hexagonal FeGe (P6/mmm), (0001) surface; r²SCAN; surface energy: 1.13 J/m2
(0 0 1)-oriented C<sub>3</sub>N surface (C2/m, #12); r2SCAN+rVV10; work function: 3.05 eV
Cr<sub>2</sub>SiO<sub>4</sub> (P4<sub>2</sub>/mcm, #132); r2SCAN+U; bulk modulus: 106 GPa; vs observed: Cr2SiO4 (Fddd): bulk modulus = 94.7 GPa (single crystal, high-pressure single-crystal X-ray diffraction to 9.2 GPa)
MnAl4 (Im-3m); r²SCAN; bulk modulus: 81 GPa
Fe<sub>2</sub>K<sub>2</sub>Cl<sub>7</sub> (Imma, #74); r2SCAN+U+rVV10; density: 2.60 g/cm³; energy above competing phases: 48 meV/atom
AlLiHO (Cm, #8); r2SCAN+rVV10; volume: 9.6 Å³/atom
V<sub>3</sub>C<sub>2</sub> (Fddd, #70); r²SCAN; volume: 10.3 Å³/atom
Sn2ClF3 (P213); r²SCAN; volume: 20.0 Å³/atom; vs observed: Sn2ClF3 (P212121): volume = 20.39 Å³/atom (diffraction)